Calculated properties

formula; symmetry; case; theory; remark; result; experiment
hexagonal yttrium oxide; P-3m1; at 5 GPa; DFT (PBE); -; "frequency of the lowest Γ-point optical mode (negative values denote imaginary frequencies) 140.7 cm-1; one-third of the trace of the high-frequency dielectric tensor 4.446"; Y2O3 (Ia-3) at ambient pressure: electronic permittivity = 3.64
HfNb intermetallic; P21/m; -; DFT (r2SCAN); -; "DOS near EF (about ±0.2 eV) 1.242 states/eV per atom; Fermi-surface average of vF 3.094 10⁵ m/s"; -
Pb2CGe; P-4m2; -; WC; -; calculated VBM–CBM gap 0.00 eV; -
Ga5BN6; R3; -; MACE-MPA-0+D3(BJ) (machine-learned potential); without LO-TO splitting; highest-frequency Γ mode without LO–TO splitting 737 cm-1; -
Cr4OF11; C2; -; PBE+U; -; E_f -2.89 eV atom⁻¹; -
NbTi3O8 (niobium titanium oxide); Pmm2; +3% biaxial strain in the (100) plane; DFT (r2SCAN); -; volume 18.1 A^3/atom; -
rutile (titanium dioxide); -; at 10 GPa; PET-MAD-S 1.6 (machine-learned potential); -; volume 10.0 A^3/atom; TiO2 (P42/mnm) at ambient pressure: volume = 10.39 Å³/atom (300 K, diffraction)
MgCu6Zn; P4/mmm; +1.6% biaxial strain in the (110) plane, other dimensions held; PBEsol+D3(BJ); -; DOS near EF (about ±0.2 eV) 0.297 states/eV per atom; -
zinc-blende aluminum nitride; -; -1.6% biaxial strain in the (110) plane; GW (G0W0 from PBE); -; calculated lowest direct bandgap 5.731 eV; AlN (F-43m): smallest direct gap = 5.93 eV (film, spectroscopic ellipsometry)
LaIrSi3; I4mm; -; DFT (PBE); -; E_f -0.80 eV atom⁻¹; -
half-Heusler MnPtSn; F-43m; -; MACE-MPA-0 (machine-learned potential); without LO-TO splitting; highest-frequency Γ mode without LO–TO splitting 155 cm-1; -
1T-HfSe2; P-3m1; +1.6% uniaxial strain along [11-20], other dimensions held; GW (G0W0 from PBE); -; calculated lowest direct bandgap 2.048 eV; unstrained HfSe2 (1T, P-3m1): smallest direct gap = 2.02 eV (reflectivity)
rock-salt lead telluride; Fm-3m; -2% uniaxial strain along [001]; HSE06@PBE; -; calculated VBM–CBM gap 1.08 eV; unstrained PbTe (rock salt, Fm-3m): band gap = 0.31 eV (300 K)
FeSi; Pm-3m; -; PET-OMat-S (machine-learned potential); -; ΔE relative to P213 21.43 meV atom⁻¹; -
ScAg2In; Fm-3m; on the lattice of ScAg2Al; DFT (LDA); -; "DOS near EF (about ±0.2 eV) 0.372 states/eV per atom; Fermi-surface average of vF 6.318 10⁵ m/s"; -
Ta2VN3 (tantalum vanadium nitride); P-6; -1.5% biaxial strain in the (0001) plane; DFT (PBE); -; "strain-induced change in total energy 10.55 meV atom⁻¹; direction-averaged in-plane stress σip (positive for tension) -10.17 GPa"; -
YInN2; P4/mmm; -; WC; doubtful; DOS near EF (about ±0.2 eV) 0.032 states/eV per atom; -
InB5P6; Amm2; -; PBE+D3(BJ); -; E_f 0.29 eV atom⁻¹; -
Hf2SSe3; P3m1; -; PBE+D3(BJ); doubtful: the gap is so narrow that the bands may be inverted; harmonic average of the effective mass of holes over crystal directions 0.250 m_0; -
MoPb2 intermetallic; P6422; -2.25% uniaxial strain along [1-100]; DFT (PBEsol); -; calculated VBM–CBM gap 0.00 eV; -
PbSn intermetallic; P63/mmc; -; WC; -; calculated VBM–CBM gap 0.00 eV; -
NbSn3S7Se; P3m1; on the lattice of NbMo3S7Se; DFT (PBEsol); -; DOS near EF (about ±0.4 eV) 0.468 states/eV per atom; -
2H-silicon carbide; P63mc; +0.75% biaxial strain in the (0001) plane; GW (G0W0 from LDA); -; calculated lowest direct bandgap 4.907 eV; unstrained SiC (3C, F-43m): smallest direct gap = 6.0 eV (298 K)
rock-salt LiCl; Fm-3m; +1% uniaxial strain along [111]; GW (G0W0 from LDA); -; calculated VBM–CBM gap 8.92 eV; unstrained LiCl (Fm-3m): band gap = 9.4 eV